Simulation summary

* Zn₅N₃ (space group P6₃/mmc, no. 194): r²SCAN formation energy per atom 0.11 eV per atom
* full-Heusler ScAu₂Al: r²SCAN formation energy per atom -0.73 eV per atom
* SrH₂ (strontium hydride) (space group Fm3̄m, no. 225): r²SCAN formation energy per atom -0.63 eV per atom [experiment: SrH2 (Pnma): formation enthalpy = -180.3 kJ/mol (298 K, standard enthalpy quoted from the National Bureau of Standards tables)]
* CaBe(CO₃)₂ (space group Pc, no. 7): r²SCAN formation energy per atom -2.22 eV per atom
* W₂FeSn (space group Pmmm, no. 47): r²SCAN formation energy per atom 0.09 eV per atom
* Ti₄Cr₂C₅As (space group P6₃/mmc, no. 194): r²SCAN formation energy per atom -0.71 eV per atom
* NiGa (space group P213): r²SCAN formation energy per atom -0.40 eV per atom [experiment: NiGa (B2, Pm-3m): formation enthalpy = -91 kJ/mol]
* LiTaO₃ (lithium tantalate) (space group Pnma, no. 62): r²SCAN formation energy per atom -2.83 eV per atom [experiment: LiTaO3 (rhombohedral, R3c): formation enthalpy = -1416 kJ/mol (powder, 298 K, oxide melt solution calorimetry with thermochemical cycle)]
* PtSb₂S₄ (space group P4/ncc, no. 130): r²SCAN+rVV10 formation energy per atom -0.36 eV per atom
* Ni3Fe2CrO7F (space group Imma): r²SCAN+U formation energy per atom -1.70 eV per atom
* MnRhO₂(SeO₃) (space group Pmma, no. 51): r²SCAN+U+rVV10 formation energy per atom -1.07 eV per atom
* Mg3Bi2 (space group R-3): r²SCAN formation energy per atom -0.29 eV per atom [experiment: Mg3Bi2 (P-3m1): formation enthalpy = -36.5 kcal/mol]
* Sc₄B₃Bi (space group Cmme, no. 67): r²SCAN formation energy per atom -0.70 eV per atom
* IrSi₂O₆ (space group P1̄, no. 2): r²SCAN+rVV10 formation energy per atom -2.22 eV per atom
* Sc3Nb2Ge3 (space group P63/mcm): r²SCAN formation energy per atom -0.79 eV per atom
* ZnScInSe₄ (space group C2/c, no. 15): r²SCAN+rVV10 formation energy per atom -1.18 eV per atom
* SbTe₃ (space group R3̄m, no. 166): r²SCAN+rVV10 formation energy per atom -0.05 eV per atom
* BaAuGaO₄ (space group P2/c, no. 13): r²SCAN formation energy per atom -1.65 eV per atom
* CaAl2HfO6 (space group Pnnm): r²SCAN formation energy per atom -3.40 eV per atom
* YZrIrO6 (space group Pc): r²SCAN formation energy per atom -2.59 eV per atom
* NiPd₂ (space group I4/mmm, no. 139): r²SCAN formation energy per atom -0.02 eV per atom
* Ti₂GeO₆ (space group P4₂/mnm, no. 136): HSE formation energy per atom -2.66 eV per atom
* YAu₂InSe₅ (space group P1̄, no. 2): r²SCAN+rVV10 formation energy per atom -0.81 eV per atom
* Ni₉Ge (space group Pmmm, no. 47): r²SCAN formation energy per atom -0.01 eV per atom
* CaBr₂F₈ (space group P4/mcc, no. 124): r²SCAN+rVV10 formation energy per atom -1.86 eV per atom
* AlHTe (space group Pnnm, no. 58): r²SCAN+rVV10 formation energy per atom -0.29 eV per atom
* Mo₃Ge₂ (space group I4̄2m, no. 121), no spin: r²SCAN formation energy per atom -0.05 eV per atom
* Cs₅InTe₄ (space group P4̄2m, no. 111): r²SCAN+rVV10 formation energy per atom -0.98 eV per atom
* Y₂ZrN₂S₂ (space group I4/mcm, no. 140): r²SCAN+rVV10 formation energy per atom -1.97 eV per atom
* Re4MnAlB2 (space group P-6m2): r²SCAN formation energy per atom -0.06 eV per atom
* ScCo5Si2 (space group P4/mmm): GGA-PBEsol formation energy per atom -0.46 eV per atom
* VMn₅C₂ (space group P2₁/m, no. 11): r²SCAN formation energy per atom -0.05 eV per atom